DFT results

KFe₂OF₅ (Immm) by r2SCAN+U -> theoretical E_gap 3.31 eV
LaRu₄B₄ (P4₂/n) by PBE -> net magnetic moment μ 0.00 μB/atom
Ca2Fe3O8 (C2) by r²SCAN -> ΔH_f -2.04 eV/atom
Fe₂VSi (Fm3̄m) by r²SCAN -> D_calc 7.11 g/cm^3, formation energy ΔE_cp relative to the most competing phases -22 meV per atom, E_coh 5.03 eV/atom, density of states at the Fermi level 0.36 per eV per atom
NdFeN₂ (P3₁21) by r²SCAN (remark: 4f levels left out) -> theoretical E_gap 1.27 eV
Mn₃Ti₃O₈ (P4₃2₁2) by r2SCAN+U -> V/N 11.6 Å³/atom
YIrSb (Pnma) by r²SCAN -> G 51 GPa, Young's modulus of elasticity 136 GPa
Rh4CdSbAs2 (P4/mmm) by PBE -> ΔH_f -0.33 eV/atom
hexagonal CdTe by PBE -> ΔH_f -0.46 eV/atom [expt.: CdTe (F-43m): formation enthalpy -100.7 kJ/mol (298.15 K, calorimetry)]
YCo3Si2 (P6/mmm) by PBE -> net magnetic moment μ 0.00 μB/atom
CrCoAs (P-62m) by PBE -> ΔH_f -0.17 eV/atom
TiRh₂Pd₂ (Cmmm) by r²SCAN -> bulk modulus B 219 GPa
BaNi₂P₂ (I4/mmm) by r2SCAN+rVV10 -> ΔH_f -0.90 eV/atom
USc₂Zr₂Pt₅ (Cmcm) by r²SCAN -> V/N 19.7 Å³/atom
Lu₂S₃ (R3̄c) by r²SCAN -> ΔH_f -2.31 eV/atom
BaCrSe₃ (P6₃/mmc) by r²SCAN -> theoretical E_gap 0.00 eV
NbCl₄ (Immm) by PBE -> V/N 31.6 Å³/atom [expt.: NbCl4 (C2/m): volume 24.57 Å³/atom (diffraction)]
Na₂LiBiO₄ (P2/c) by r²SCAN -> V/N 12.0 Å³/atom
CsMgSb (P4/nmm) by r2SCANh -> V/N 36.5 Å³/atom
K₂ReH₉ (R32) by r²SCAN -> D_calc 2.65 g/cm^3, formation energy ΔE_cp relative to the most competing phases 20 meV per atom, E_coh 2.83 eV/atom [expt.: K2ReH9 (P-62m): density 3.07 g/cm³ (single crystal, observed density)]
Cr₃O₄ (I4₁/amd) by r²SCAN -> bulk modulus B 173 GPa
CoO (R3̄m) by r2SCAN+U (remark: the magnetic order is undecided) -> highest magnetic moment on any atom 2.44 Bohr magnetons, μ_0M_s 1.30 T, magnitude of the spin polarization at the Fermi level 70 %, energetic preference for ferromagnetism over the lowest-lying alternative ordering -10 meV per magnetic atom [expt.: CoO (NaCl type, Fm-3m): ordered moment 3.8 μB (for Co, extrapolated to 0 K)]
ordered Cs₁.₇₅Na₁.₂₅CeF₆ (P2₁) by r2SCAN+U -> theoretical direct gap E_g^dir 2.11 eV
TaMoO₄ (P2/c) by r²SCAN -> D_calc 8.08 g/cm^3, formation energy ΔE_cp relative to the most competing phases 38 meV per atom, E_coh 6.71 eV/atom
AlSbO₄ (P4̄2₁m) by r²SCAN -> V/N 10.2 Å³/atom
Ba3Fe7O12(BO3) (R3) by r²SCAN -> highest magnetic moment on any atom 3.81 Bohr magnetons, μ_0M_s 0.16 T, energetic preference for ferromagnetism over the lowest-lying alternative ordering -398 meV per magnetic atom
ilmenite FeTiO₃ (R3̄) by PBE -> ΔH_f -2.20 eV/atom [expt.: formation enthalpy -1237.6 kJ/mol (trigonal, 298 K)]
LiOH·H₂O (Amm2) by r²SCAN -> net magnetic moment μ 0.00 μB/atom
Ge3As2Te3 (R3m) by r2SCAN+D4 -> V/N 26.2 Å³/atom
Li4BiSe2Br3 (R-3m) by HSE06 -> theoretical direct gap E_g^dir 2.55 eV
CsTaTe₃ (Cmc2₁) by r²SCAN -> net magnetic moment μ 0.00 μB/atom
ScNiAs (P6̄2m) by r²SCAN -> bulk modulus B 135 GPa